First-principles data

NbMn5Ru4 in Cmmm; r2SCAN meta-GGA; max. atomic moment: 3.49 Bohr magnetons; saturation magnetization: 0.00 T; modulus of the electron spin polarization P(E_F): 0.00 %
C4P2F12 in P-1; GW (G₀W₀@r²SCAN); calculated VBM–CBM gap: 7.14 eV
BaTeO3 in P21/m; HSE06 hybrid DFT; atomic volume: 18.9 A^3/atom [experiment: volume 18.76 Å³/atom (diffraction)]
Mg2Pd2InSb3 in P63mc; r²SCAN+rVV10; formation energy from the elements: -0.51 eV per atom
ScAgSn in F-43m, no. 216; the relaxation of a second structure type (r²SCAN); change in DFT band gap on transformation to the ZrBeSi-type structure: 0.00 eV; relative volume change on going to the ZrBeSi-type phase: -7.3 %
Sc3ZrN in C2/m, no. 12; r2SCAN meta-GGA; atomic volume: 19.1 A^3/atom
KCN in P4mm; r2SCAN meta-GGA; atomic volume: 19.9 A^3/atom
double perovskite SFWO; r²SCAN+U; total magnetic moment per atom: 0.00 μ_B/atom